Compound; Space group; System; Method; Remark; Result; measured
trigonal ordered In0.5Al0.5N; #156; -; DFT (r2SCAN); -; theoretical E_g 1.38 eV; In0.5Al0.5N (alloy, wurtzite, P63mc): optical gap 2.56 eV (film, sputtered on sapphire, degenerate n-type 10^20-10^21 cm-3, Burstein-Moss shifted)
orthorhombic InLiSb2Sr2; #31; shear strain of +0.75% between the [010] and [001] directions; PET-MAD-S 1.6 (machine-learned potential); -; "strain-induced change in total energy 0.091 meV/atom; shear stress τ 0.119 GPa"; -
orthorhombic RhRu2; #63; -3% biaxial strain in (100), no Poisson relaxation; DFT-PBEsol; -; "density of states N(E) averaged over approximately E_F ± 0.2 eV 0.743 states/eV per atom; strain-induced change in total energy 68.53 meV/atom; mean in-plane stress (negative in compression) -29.20 GPa"; -
monoclinic ordered Sn0.5Ge0.5S; #8; -; DFT (LDA); -; average volume per atom 20.9 Å^3/atom; -
monoclinic GeN4Si2; #6; at 3 GPa; PET-OMAD-S (machine-learned potential); -; average volume per atom 10.9 Å^3/atom; -
trigonal Mo2Se8TaW; #156; -; GFN1-xTB (tight binding); doubtful: it relaxed to a cell whose proportions differ from the given one's by over 8%; density of states N(E) averaged over approximately E_F ± 0.4 eV 0.279 states/eV per atom; -
tetragonal copper aluminum oxide (CuAlO2); #123; -; PBE+D3(BJ); -; Fermi-surface average of v_F 1.790 10⁵ m/s; -
hexagonal In2NiO6Sn; #187; +2.4% isotropic strain within the (0001) plane; DFT-PBEsol; -; theoretical E_g 0.00 eV; -
cubic NbZn2; #227; -; MACE-MPA-0 (machine-learned potential); -; average volume per atom 15.2 Å^3/atom; NbZn2 (P63/mmc): volume 15.02 Å³/atom (diffraction)
rhombohedral HgPbSe2; #166; -; DFT (r2SCAN); -; average volume per atom 26.5 Å^3/atom; -
beta-Si3N4; P63/m; +2% biaxial strain in the (0001) plane; PBE+D3; -; theoretical minimum direct band gap 4.639 eV; unstrained Si3N4 (cubic spinel, Fd-3m): band gap 4.8 eV (powder, soft X-ray absorption and emission spectroscopy)
tetragonal CoO4Y2; #139; at 4 GPa; DFT-PBEsol; -; "cell length a 3.750 Å; lattice parameter c 11.59 Å; mass per unit volume 6.131 g/cc; average nearest-neighbour interatomic distance 2.056 Å; avg. NN distance at the Co site (4 neighbors) 1.875 Å"; -
trigonal Al2CaGe2; #164; -; DFT-PBEsol; -; average volume per atom 21.2 Å^3/atom; volume 21.68 Å³/atom (293 K, diffraction)
rhombohedral scandium(III) telluride (Sc2Te3); #166; -; DFT (r2SCAN); -; theoretical minimum direct band gap 1.262 eV; -
monoclinic In2N4ScY; #6; -1.5% isotropic strain within the (001) plane; DFT (r2SCAN); -; "cell length a 5.645 Å; b lattice parameter 3.289 Å; lattice parameter c 11.00 Å; mass per unit volume 6.915 g/cc; average nearest-neighbour interatomic distance 2.300 Å; shortest In–neighbor distance in the first coordination shell 2.281 Å"; -
cubic germanium selenide; -; at 0.5 GPa; DFT (r2SCAN); -; "cell length a 5.605 Å; mass per unit volume 5.720 g/cc; average nearest-neighbour interatomic distance 2.802 Å; shortest Se–neighbor distance in the first coordination shell 2.802 Å; maximum first-shell bond length around selenium 2.802 Å; dilatation ΔV/V -0.773 %"; "GeSe (Pnma) at ambient pressure: density 5.6 g/cm³; GeSe (high-temperature cubic B1, Fm-3m) at ambient pressure: a = 5.73 Å"
trigonal ordered KSnAs0.5Sb0.5; #156; -2% [1-100] uniaxial strain; DFT (LDA); doubtful: the gap is so narrow that the bands may be inverted; CBM effective mass 0.37 mₑ; -
Ag2InSn; Cmmm; +2% biaxial strain in the (010) plane, other dimensions held; r2SCAN+rVV10; -; Fermi-surface average of v_F 11.63 10⁵ m/s; -
rhombohedral Ba3BiNaO6; #167; under uniaxial strain of +2% in the [1-100] direction, other dimensions fixed; DFT (LDA); -; "average nearest-neighbour interatomic distance 2.291 Å; shortest Na–neighbor distance in the first coordination shell 2.457 Å; maximum first-shell bond length around sodium 2.479 Å"; -
monoclinic HfSe4V; #10; -; PBE+D3(BJ); doubtful: the average over energy may be far from the value at the Fermi level itself, and can even change the other way; density of states N(E) averaged over approximately E_F ± 0.2 eV 0.454 states/eV per atom; -
tetragonal C2SiW; #122; -; DFT-PBEsol; -; "cell length a 4.624 Å; lattice parameter c 8.665 Å; mass per unit volume 8.461 g/cc; average nearest-neighbour interatomic distance 1.927 Å; shortest Si–neighbor distance in the first coordination shell 1.890 Å; maximum first-shell bond length around silicon 1.890 Å"; -
tetragonal FeGa2; #123; -; RPBE; -; "density of states N(E) averaged over approximately E_F ± 0.2 eV 0.544 states/eV per atom; Fermi-surface average of v_F 3.817 10⁵ m/s; spin polarization ratio near the Fermi energy -17.15 %; maximum site-projected spin moment 2.240 Bohr magnetons"; -
Ag3Hg; Pm-3m; on the lattice of Ti3Hg; DFT-PBE; -; B_0 118 GPa; -
cubic AlCr4CuS8; #216; -; DFT-PBEsol; -; maximum site-projected spin moment 2.723 Bohr magnetons; ordered moment 2.2 μB (for Cr, 2 K, powder neutron diffraction)
hexagonal GaO3Y; #185; -; DFT-PBEsol; -; "stiffness matrix element C44 102.3 GPa; Poisson's ratio (Voigt–Reuss–Hill average) 0.303; longitudinal wave velocity of the polycrystalline aggregate 6.941 km/s; transverse sound velocity v_t of the polycrystalline aggregate 3.687 km/s; elastic-constant Debye temperature T_D 532.8 K"; -
1T-tin diselenide; #164; -; DFT (LDA); -; lowest ω_opt(Γ) (< 0 if imaginary) 132.8 cm-1; -
hexagonal hafnium nitride (HfN); #187; -; DFT-PBEsol; -; ΔH_f -1.48 eV per atom; HfN (B1, Fm-3m): formation enthalpy -88.2 kcal/mol (298 K)
rhombohedral CoCu3; #166; -3% isotropic strain within the (11-20) plane; DFT-PBEsol; -; magnetization M 0.35 μB/atom; -
cadmium telluride (CdTe); -; +2% isotropic strain within the (111) plane; hybrid DFT (HSE06); -; theoretical minimum direct band gap 1.237 eV; unstrained CdTe (sphalerite, F-43m): band gap 1.5 eV (at Γ)
cubic ordered Cd0.5Zn0.5Al2O4; #216; -; mBJ; -; reciprocal of the direction-averaged inverse hole effective mass 1.165 mₑ; -
cubic AlFe2Mo; #225; -; DFT-PBEsol; -; B_0 245 GPa; -
rock-salt tin telluride; -; +2.4% [110] uniaxial strain; vdW-DF-cx; -; average volume per atom 31.7 Å^3/atom; unstrained SnTe (Fm-3m): volume 31.45 Å³/atom (diffraction)